Calculated properties

At the GGA-PBEsol level, MgTe (magnesium telluride) [F-43m] (-3.6% uniaxial strain along [001], other dimensions held) shows an energy relative to the unstrained structure of 6.273 meV/atom and a uniaxial stress (tension positive) of -1.683 GPa.
According to MACE-MPA-0 (machine-learned potential), In4Sb3Bi [P-43m] (+4.5% biaxial strain in the (001) plane) has an energy relative to the unstrained structure of 17.88 meV/atom and an average in-plane stress (tensile positive) of 1.716 GPa.
At the r²SCAN level, BaCaAuGa [R3m] shows a ρ0λ along c of 34.35 10⁻¹⁶ Ω m².
At the GGA-PBEsol level, LaNiO3 [R-3c] shows a volume per atom of 10.9 A^3/atom. Experimentally, it has a volume of 11.25 Å³/atom (diffraction).
At the HSE level, LaAu2AgAl2 [P-3m1] (on the lattice of SrAu2AgAl2) shows an average DOS within approximately ±0.2 eV of the Fermi level of 0.415 states/eV per atom.
According to r²SCAN, YFe2GeSi [I4mm] (+1.5% biaxial strain in the (001) plane) (remark: doubtful: it relaxed to a cell whose proportions differ from the given one's by over 8%) has an average DOS within approximately ±0.2 eV of the Fermi level of 0.309 states/eV per atom, a degree of spin polarisation around EF of -1.50 %, a maximum spin magnetic moment on a single atom of 2.728 μB, an energy relative to the unstrained structure of 5.134 meV/atom and an average in-plane stress (tensile positive) of 3.304 GPa.
According to HSE, 2H-MoTe2 [P63/mmc] (-0.5% uniaxial strain along [1-100]) has a theoretical minimum direct band gap of 1.425 eV. When MoTe2 (P63/mmc) is measured, the smallest direct gap is 1.06 eV (roughly, as the A exciton's energy, at an unstated temperature, by spectroscopic ellipsometry, on exfoliated multilayer flakes).
According to GGA-PBEsol, CaAuCu [Imm2] has a ΔHf of -0.45 eV atom⁻¹.
At the GGA-PBEsol level, Mg2Zn3Se4Te [R3m] (remark: without LO-TO splitting) shows an ω_max(Γ) of 334 cm-1.
At the HSE03 level, Ni4Zn3Al [I4/mmm] (at 7.5 GPa) (remark: without LO-TO splitting) shows an ω_max(Γ) of 347 cm-1.
At the GGA-PBEsol level, FeCo2Sb [I4/mmm] (-1.5% biaxial strain in the (001) plane, other dimensions held) shows a magnetic moment of 1.08 Bohr magnetons per atom.
At the HSE level, Pb4CGe3 [P-4m2] (+3% biaxial strain in the (001) plane, other dimensions held) (remark: without LO-TO splitting) shows an ω_max(Γ) of 371 cm-1.